Simulation summary

Within PET-OMat-S (machine-learned potential), Zr4Ni3PdSn4 (P-43m) is found to have a shear modulus (Hill average) of 65.71 GPa, a Young's modulus (Hill average) of 166.9 GPa, a highest zone-centre vibration of the computed cell of 223.0 cm⁻¹, an energy of mixing from ZrNiSn and ZrPdSn in the F-43m structure of 8.527 meV/atom, a Poisson's ratio (Hill average) of 0.270 and a longitudinal speed of sound in a polycrystal of 5.171 km/s.
Co3NiPd4 (R-3m) was studied in GGA-PBEsol, where its formation energy equals 0.10 eV per atom.
Within WC, YScInGaN4 (P2/m) (remark: doubtful: it includes the strain energy of another functional's geometry) is found to have an energy of mixing from YScIn2N4 and YScGa2N4 in the P2/m structure of 53.27 meV/atom.
Within LAK, TiAs (P63/mmc) is found to have a density of states within about 0.4 eV of the Fermi level of 0.528 states/eV per atom.
Within PBE0@PBE, the (11-20) surface of MgZnO2 (P3m1) (slab thickness = 9.8 Å) is found to have a calculated band gap of 4.62 eV. Experiment gives MgZnO2 (alloy, P63mc) a band gap of 4.5 eV (film).
Within r²SCAN, TeCrO6 (Pm) is found to have a calculated band gap of 1.22 eV.
Within SevenNet-0 (machine-learned potential), Fe3Mo (Fm-3m) is found to have a formation energy of -0.01 eV per atom.
Within r²SCAN, the (001) surface of Zr2Ag (I4/mmm) (slab thickness = 17.9 Å) is found to have a density of states within about 0.2 eV of the Fermi level of 0.934 states/eV per atom.
Within PBEsol+SOC, TiNbAl6 (Cmmm) is found to have a density of states within about 0.4 eV of the Fermi level of 0.329 states/eV per atom.
Within MACE-MPA-0 (machine-learned potential), AlInN2 (P4/mmm) is found to have a volume of 11.0 Å³ per atom.
The (11-20) surface of ZrSiC2 (R3m) (slab thickness = 9.9 Å) was studied in revPBE, where its ionization energy equals 3.46 eV.
Within TPSS, a B_{Si} center (site 1 of 3) in WSiC2 (P3m1) (B doping level: 16.7%) is found to have a density of states within about 0.4 eV of the Fermi level of 0.332 states/eV per atom.
The (11-20) surface of CsCrS2 (R-3m) (slab thickness = 3.7 Å) was studied in GGA-PBEsol, where its largest spin moment on one atom equals 2.547 μB.
The (101) surface of body-centered tetragonal C (film thickness: 8.6 Å, termination: H) was studied in DFT-LDA, where its ionization energy equals 3.29 eV.
Within r²SCAN, the (010) surface of Ag2CuSn (P21/m) (slab thickness = 6.8 Å) is found to have a surface energy of 0.80 J/m².
The (11-20) surface of BiSb (R3m) (slab thickness = 6.6 Å) was studied in TPSS (remark: doubtful: it includes the strain energy of another functional's geometry), where its surface energy equals 0.43 J/m².
Within GGA-PBEsol, the (11-20) surface of MgCdTe2 (R3m) (slab thickness = 6.9 Å) is found to have a surface energy of 0.34 J/m².
Within AM05, a neutral Ga_{In} center in InGaBAs3 (P3m1) (24-atom cell, chemical potentials of the pure elements) (remark: doubtful: it includes the strain energy of another functional's geometry) is found to have a formation energy of -0.46 eV.
Within GGA-PBEsol, Li3FeN2 (C2/c) is found to have a density of states within about 0.4 eV of the Fermi level of 0.378 states/eV per atom, a spin polarisation near the Fermi level of -29.82 % and a largest spin moment on one atom of 0.567 μB.
Within r²SCAN, VWSi4 (Cmmm) is found to have a formation energy of -0.35 eV per atom.
Within r2SCAN+rVV10, an atomically thin sheet of Hf3ZrSe8 (C2/m) (N = 2 layers) is found to have an electron affinity of 5.08 eV.
Within r2SCAN+rVV10, the (100) surface of ε-Ag3Sn (Pmmn) (slab thickness = 12.2 Å) is found to have a density of states within about 0.2 eV of the Fermi level of 0.281 states/eV per atom.
Within HSE06@PBE, an atomically thin sheet of In4Se3S (Pm) (1 monolayer) (remark: doubtful) is found to have an ionization energy of 6.45 eV.
A neutral As_{P} center (next to 3 Al and 1 Ga) in Ga2AlPAs2 (Pm) (24-atom cell, chemical potentials of the pure elements) was studied in GGA-PBEsol, where its formation energy equals 0.27 eV.
Within GGA-PBE, the (11-20) surface of Na2TaNbO6 (R-3) (slab thickness = 8.2 Å) is found to have a calculated smallest direct gap of 2.555 eV.
Within GGA-PBEsol, the (100) surface of HfTiO4 (I-4m2) (7.8 Å film) is found to have a surface energy of 0.77 J/m².
Within WC, a Zn_{Al} center in RhCuAl2 (P4/mmm) (1/16 substitution) (remark: doubtful: it includes the strain energy of another functional's geometry) is found to have a substitution energy of 0.41 eV.
Within DFT-LDA, the (11-20) surface of In4AlP3As2 (R3m) (slab thickness = 4.1 Å) is found to have an electron affinity of 3.91 eV.
CoPd3N (P4/mmm) was studied in PET-OMat-S (machine-learned potential) (remark: doubtful: the cell and its end members may not have kept one structure), where its energy of mixing from Co4N and Pd4N in the Pm-3m structure equals -17.72 meV/atom.
Mn3Ge (P63/mmc) was studied in SevenNet-l3i5 (machine-learned potential), where its formation energy equals -0.10 eV per atom.
Within PET-OMat-S (machine-learned potential), the (110) surface of cubic K2SiF6 (Fm-3m) (slab thickness = 5.7 Å) is found to have a surface energy of 0.18 J/m².
Within PBE+D3(BJ), an Al_{Pt} center (site 1 of 2) in Ti2Pt3Se10 (P-3m1) (Al doping level: 16.7%) is found to have a density of states within about 0.4 eV of the Fermi level of 0.362 states/eV per atom.